{"compound": "Cu3Ni", "space_group": "Pm-3m", "method": "GGA-PBEsol", "mean atomic volume [Å³/atom]": 11}
{"compound": "WS2", "system": "sheet, +0.75% biaxial strain in its plane", "method": "LDA", "remark": "without LO-TO splitting", "highest Γ-point phonon frequency [cm⁻¹]": 440}
{"compound": "AuBr (gold(I) bromide)", "system": "isolated sheet", "method": "PBEsol+SOC", "electron affinity [eV]": 5.5}
{"compound": "Hf3SiO8", "space_group": "Immm", "system": "+0.8% uniaxial strain along [010]", "method": "GGA-PBE", "E_strain [meV atom⁻¹]": 0.840, "uniaxial stress (tension positive) [GPa]": 3.236}
{"compound": "VNb₂TaO₈", "space_group": "#35", "system": "(001) biaxial strain, ε = -0.5%", "method": "r²SCAN", "first-shell V bond distance (max.) [angstrom]": 2.094, "ε_zz (z normal to the (001) plane) [%]": 0.458}
{"compound": "KBiTe₂", "space_group": "#166", "system": "(0001) biaxial strain, ε = -0.8%", "method": "HSE06@PBE", "computed smallest direct gap [eV]": 1.825}
{"compound": "GeSi9", "space_group": "I-4m2", "system": "-0.8% uniaxial strain along [100]", "method": "GGA-PBEsol", "mean atomic volume [Å³/atom]": 20}
{"compound": "CoAg", "space_group": "P63/mmc", "method": "GGA-PBE", "remark": "doubtful: it includes the strain energy of another functional's geometry", "formation energy [eV atom⁻¹]": 0.5}
{"compound": "CaF2-type nickel disilicide", "system": "uniaxial strain ε = -0.8% along [001]", "method": "GFN1-xTB (tight binding)", "E_strain [meV atom⁻¹]": -0.021, "uniaxial stress (tension positive) [GPa]": -0.002}
{"compound": "rock-salt TiN", "space_group": "Fm-3m", "system": "-1.5% biaxial strain in the (001) plane", "method": "GFN1-xTB (tight binding)", "mean atomic volume [Å³/atom]": 9, "experiment": "unstrained TiN (Fm-3m): volume 9.51 Å³/atom (diffraction)"}
{"compound": "calcite-type zinc carbonate", "method": "LDA", "hole effective mass (harmonic mean over directions) [m_0]": 1.585}
{"compound": "GaS (gallium(II) sulfide)", "system": "isolated sheet, ε_xx = +1.6%, other strain components zero, x ∥ shortest lattice vector", "method": "HSE06@PBE", "computed electronic band gap [eV]": 3.3}